{"compound": "CsMg4SbP2", "space_group": "P4/mmm", "method": "LDA", "computed band gap [eV]": 0.98}
{"compound": "YPt2Ge2", "space_group": "I4/mmm, tetragonal", "method": "r²SCAN", "lattice constant a [Å]": 4.332, "lattice constant c [Å]": 9.857, "density [g/cm³]": 11.21, "mean distance to the nearest neighbour [Å]": 2.630}
{"compound": "MoSn2S6", "space_group": "P-31m", "method": "rev-vdW-DF2", "volume [Å³/atom]": 21.7}
{"compound": "PbBe3S3Se", "space_group": "Pmm2, orthorhombic", "method": "r²SCAN", "hole mass (harmonic mean over directions) [m_e]": 0.519}
{"compound": "Li4Ba2SrCaP4", "space_group": "C2/m, monoclinic", "system": "+1.5% uniaxial strain along [100]", "method": "LDA", "computed band gap [eV]": 0.82}
{"compound": "VAu", "space_group": "Pm-3m, cubic", "method": "RPA@PBEsol", "remark": "doubtful: it includes the strain energy of another functional's geometry", "energy relative to the P21/m structure [meV/atom]": 126.4}
{"compound": "Ag5Sn", "space_group": "Amm2", "method": "r²SCAN", "density [g/cm³]": 9.859, "mean distance to the nearest neighbour [Å]": 2.895, "lattice constant a [Å]": 4.778, "lattice constant b [Å]": 3.061, "lattice constant c [Å]": 15.16, "mean distance from the Sn site to its 12 nearest neighbours [Å]": 2.995}
{"compound": "La5As4Bi", "space_group": "I4/mmm, tetragonal", "method": "GGA-PBEsol", "volume [Å³/atom]": 29.9}
{"compound": "Na2ReF6", "space_group": "P-3m1, trigonal", "method": "GGA-PBEsol", "lowest optical phonon at the zone centre (negative if imaginary) [cm⁻¹]": -107.6}
{"compound": "Cu3AgCd2Si2S8", "space_group": "C2, monoclinic", "method": "r²SCANh", "computed band gap [eV]": 2.04}
{"compound": "Mg3HgZn4Se8", "space_group": "P3m1", "method": "M05-2X", "computed smallest direct gap [eV]": 4.055}
{"compound": "Sc6As3Sb2Bi", "space_group": "C2/m, monoclinic", "method": "GGA-PBEsol", "volume [Å³/atom]": 22.3}
{"compound": "HfPdPb", "space_group": "Pnma, orthorhombic", "method": "r²SCAN", "density of states within about 0.4 eV of the Fermi level [states/eV per atom]": 0.483}
{"compound": "MgCdHg2Se4", "space_group": "P4mm", "method": "r²SCAN", "density [g/cm³]": 7.691, "mean distance to the nearest neighbour [Å]": 2.788, "lattice constant a [Å]": 3.966, "lattice constant c [Å]": 11.72, "mean distance from the Se site to its 6 nearest neighbours [Å]": 2.847}
{"compound": "ReRu3Co2", "space_group": "Amm2, orthorhombic", "method": "GGA-PBEsol", "density of states within about 0.2 eV of the Fermi level [states/eV per atom]": 0.985}
{"compound": "C9H5N", "space_group": "P-1", "system": "+1.5% biaxial strain in the (001) plane", "method": "AK13", "hole mass (harmonic mean over directions) [m_e]": 4.919}
{"compound": "ReFe", "space_group": "Pmma, orthorhombic", "method": "GGA-PBEsol", "density of states within about 0.2 eV of the Fermi level [states/eV per atom]": 0.988, "mean Fermi velocity [10⁵ m/s]": 3.776, "shear modulus (Hill average) [GPa]": 187.1, "Young's modulus (Hill average) [GPa]": 478.1, "Poisson's ratio (Hill average)": 0.278, "longitudinal speed of sound in a polycrystal [km/s]": 6.072}
{"compound": "Ir3NiCu2", "space_group": "P4mm, tetragonal", "method": "r²SCAN", "density of states within about 0.2 eV of the Fermi level [states/eV per atom]": 0.911}
{"compound": "Mg4Ce2PtCu", "space_group": "Amm2, orthorhombic", "system": "+3.38% shear strain between [100] and [010]", "method": "PBEsol+SOC", "computed band gap [eV]": 0.00}
{"compound": "Ca2Au3Ga", "space_group": "R-3m, rhombohedral", "method": "LDA", "volume [Å³/atom]": 19.5}
{"compound": "Sc3Te4", "space_group": "I-43d", "system": "on the lattice of Np3Te4", "method": "vdW-DF2", "density of states within about 0.4 eV of the Fermi level [states/eV per atom]": 1.085}
{"compound": "Rh2CuGe", "space_group": "Fm-3m", "method": "PBEsol+SOC", "formation energy [eV/atom]": -0.40}
{"compound": "tetragonal calcium titanate", "experiment": "volume 11.76 Å³/atom (298 K, diffraction)", "method": "r²SCAN", "volume [Å³/atom]": 11.2}
{"compound": "W3CrO12", "space_group": "Cm, monoclinic", "system": "at 15 GPa", "method": "GGA-PBEsol", "remark": "doubtful", "hole mass (harmonic mean over directions) [m_e]": 1.565}
{"compound": "CsVN2", "space_group": "Fd-3m", "method": "SG4", "volume [Å³/atom]": 17.8}
{"compound": "TaNb5C6", "space_group": "R32, rhombohedral", "system": "-0.5% biaxial strain in the (0001) plane", "method": "LDA", "density of states within about 0.4 eV of the Fermi level [states/eV per atom]": 0.427}
{"compound": "Ru3ZnSi2", "space_group": "P4/mmm, tetragonal", "method": "MS-PBEl", "remark": "doubtful: it includes the strain energy of another functional's geometry", "formation energy [eV/atom]": -0.48}
{"compound": "Nb5W4", "space_group": "I4/mmm, tetragonal", "system": "-0.5% biaxial strain in the (001) plane", "method": "OFR2", "computed band gap [eV]": 0.00}
{"compound": "SrGe3Te4", "space_group": "Pm, monoclinic", "system": "on the lattice of BaGe3Te4", "method": "evGW0@r²SCAN", "computed band gap [eV]": 0.88}
{"compound": "CaLa2IrO6", "space_group": "R-3, rhombohedral", "method": "r²SCAN", "net magnetic moment [μB/atom]": 0.10}
{"compound": "carbon dioxide (CO2)", "space_group": "P42/mnm, tetragonal", "system": "at 2 GPa", "experiment": "CO2 (alpha-CO2 (cubic), Pa-3): highest zone-centre phonon 2344 cm⁻¹ (film, 65 K, infrared transmission spectroscopy)", "method": "LDA", "remark": "without LO-TO splitting", "highest zone-center phonon frequency [cm-1]": 2393}
{"compound": "CH4N2Se", "space_group": "Pmc21, orthorhombic", "system": "on the lattice of CH4N2S", "method": "evGW0@r²SCAN", "remark": "doubtful: a control may not isolate what it is meant to, or may not be quite as described", "computed smallest direct gap [eV]": 5.512}